Calculated properties

r²SCAN run on monoclinic RbKBaYSe3I [P21/m] finished: modulus of rigidity = 16 GPa, E = 40 GPa
HSE06 run on sodalite-type Mg4P6N12S finished: theoretical direct gap Eg^dir = 6.47 eV
r²SCAN run on fergusonite lanthanum niobate finished: ρ_calc = 5.85 g cm⁻³, energy above the convex hull of competing phases = -84 meV per atom, cohesive energy Ec = 7.05 eV per atom [experimental value: density = 5.906 g/cm³ (monoclinic, powder, X-ray density, XRD unit cell)]
r²SCAN run on hexagonal Y-Rh compound YRh5 [P6/mmm] finished: magnetization M = 0.00 Bohr magnetons per atom
r²SCAN run on In2Nb4O11 [R-3c] finished: ρ_calc = 6.01 g cm⁻³, energy above the convex hull of competing phases = 51 meV per atom
r²SCAN+U run on monoclinic Na2VHO2 [C2/m] finished: ρ_calc = 3.28 g cm⁻³
r²SCAN run on rhombohedral Hf3BeBN2 [R3m] finished: E_form = -1.43 eV per atom
r²SCAN+U run on Y2Ni2O7 [Fd-3m] finished: Γ_4ph/Γ_total of heat-carrying phonons at 300 K (r2SCAN+U, BTE) = 11.4 %
the Boltzmann equation for a metal (r²SCAN, scaled by Ziman's formula, with PBEsol's spin-orbit correction) run on orthorhombic CuSbSe [Pmn21] finished: ρph(77 K) from Ziman's resistivity formula = 11.17 micro-ohm cm
r²SCAN run on Nd2Cu3Zn3Ge3 [P-62m] finished: average volume per atom = 17.9 A^3/atom
HSE06 run on orthorhombic Ir-Pt compound Ir2Pt [Pnma] finished: average volume per atom = 14.4 A^3/atom
HSE06, with a whole hole run on berlinite (AlPO4) [P3121], element: O, hole: whole finished: first inflection point of the O K-edge (HSE06) = 537.0 eV, O K-edge first-peak energy (HSE06) = 537.6 eV, HSE06 absorption cross section at the first O K-edge peak = 2.088 Mb, position of the oxygen K-edge absorption maximum calculated with HSE06 = 537.6 eV
r²SCAN run on tetragonal pentatitanium trisilicide [I4/mcm] finished: modulus of rigidity = 81.7 GPa, E = 207 GPa [experimental value: Ti5Si3 (Mn5Si3 type, P63/mcm): Young's modulus = 225 GPa; Ti5Si3 (P63/mcm): shear modulus = 96 GPa (single crystal, Hill average of elastic constants measured by resonance)]
r²SCAN run on tetragonal titanium niobium nitride (Ti4NbN4) [I4/m] finished: electrical resistivity of a square nanowire 8 nm wide at 300 K (r2SCAN) = 44.9 micro-ohm cm
PBEsol run on TiCuAl4 [I4/mmm] finished: magnetization M = 0.00 Bohr magnetons per atom
r²SCAN run on orthorhombic nickel digermanide [Pnnm] finished: average volume per atom = 15.3 A^3/atom
HSE06 run on orthorhombic zinc tantalate [Pbcn] finished: average volume per atom = 11.4 A^3/atom [experimental value: volume = 11.32 Å³/atom (diffraction)]
r²SCAN run on AlN [F-43m], temperature: 300 finished: κph ∥ c (300 K, BTE, r2SCAN) = 312.86 W m⁻¹ K⁻¹ [experimental value: AlN (P63mc): thermal conductivity = 260 W/(m K) (ceramic, >99.8% purity)]
r²SCAN run on monoclinic Ra-Pd-Pt-Cd compound Ra4PdPt4Cd [C2/m] finished: Allen-Dynes logarithmic average frequency ωln calculated with the r2SCAN functional = 6.6 meV, λ⟨ω²⟩ (r2SCAN) = 9 meV²
r²SCAN run on rutile-type rhodium dioxide finished: theoretical electronic band gap = 0.00 eV
r²SCAN, of the electrons alone, at long wavelengths run on rhombohedral calcium bismuth telluride (CaBi2Te4) [R-3m] finished: birefringence = 0.650, refractive index = 3.729
HSE06 run on rhombohedral GaGe2Si4As [R3m] finished: theoretical electronic band gap = 1.14 eV
r²SCAN run on Na5Cd12In12 [P-6m2] finished: ωp,mid/ωp,max (principal values) = 1, integrated solar absorptance A_sol of an optically flat surface = 24 %, T_vis (daylight, 10 nm thick film) = 20 %, negative of the ratio of the real to the imaginary part of the permittivity at 250 nm = 2.77, R(250 nm) = 77 %, difference in reflectivity between polarization directions at a wavelength of 250 nm = 5 points
r²SCAN run on tetragonal Ti-Zn-In compound TiZn2In [P4/mmm] finished: λep⟨(ħω)²⟩ in r²SCAN, including any correction for spin–orbit coupling = 81 meV², logarithmic average phonon frequency ω_log in r2SCAN, including any spin-orbit correction = 16.9 meV
r²SCAN run on LuPt2Ga2 [P-3m1], (11-20) surface finished: E_vac − EF = 4.00 eV
r²SCAN run on RuB [P-6m2] finished: modulus of rigidity = 193 GPa, E = 483 GPa
Boltzmann equation in r²SCAN, with Y's mass set to 20 run on La3YSn4O14 [R-3m], temperature: 300, mass of: Y, mass: 20.0 finished: relative coherence contribution to the lattice thermal conductivity at 300 K (BTE, r2SCAN, one element's mass changed) = 25.00 %, Γ_4ph/Γ_total of heat-carrying phonons at 300 K (r2SCAN, BTE, mass of one element changed) = 31.0 %, Λ50 at 300 K (phonon BTE, r2SCAN, mass of one element changed) = 27.4 nm, κL along a at 300 K (BTE, r2SCAN, one element's mass modified) = 1.80 W m⁻¹ K⁻¹, κL along b at 300 K (r2SCAN, phonon BTE, modified mass for one element) = 1.80 W m⁻¹ K⁻¹, κph ∥ c (300 K, phonon BTE, DFT-r2SCAN, modified mass for one element) = 3.32 W m⁻¹ K⁻¹
r²SCAN run on V4Be2C5 [P-3m1] finished: bulk modulus B = 290 GPa
HSE06 with independent particles run on TaON [P21/c], wavelength: 193 finished: absorption coefficient α at λ = 193 nm from the HSE06 band structure = 84.57 per μm, ε∞ (HSE06-IPA) = 5.98
r²SCAN, with independent particles run on monoclinic tantalum vanadium phosphide (TaVP4) [Cm] finished: extinction coefficient k of the film at 365 nm = 2.37, film RI at 365 nm = 4.09
a learned potential, on a structure that the potential relaxed and DFT didn't run on cubic copper zinc silicide (Cu12Zn4Si3) [I-43d] finished: V_MLIP (MLIP-relaxed geometry, not DFT-relaxed) = 12.37 A^3/atom, MLIP formation energy (MLIP-relaxed structure, no DFT relaxation) = -0.006 eV per atom, MLP-predicted formation energy with respect to competing phases for a structure relaxed by the MLP only, without DFT = 82 meV per atom
Boltzmann equation in r²SCAN+rVV10 run on Cs2SnGeTe4 [P21/c] finished: proportion of κ_lat due to interband phonon tunnelling at 300 K (r2SCAN with vdW interactions) = 51 %, ratio of maximum to minimum directional lattice thermal conductivity at 300 K from the Boltzmann transport equation with the r2SCAN functional = 1.19, lattice contribution to the thermal conductivity along the least conducting axis at 300 K, calculated by solving the BTE with the r²SCAN functional = 0.20 W m⁻¹ K⁻¹, average frequency-normalised phonon broadening at 300 K from r2SCAN including dispersion interactions = 5.4 %, isotropic average of the lattice thermal conductivity tensor at 300 K (Boltzmann transport, r2SCAN meta-GGA) = 0.22 W m⁻¹ K⁻¹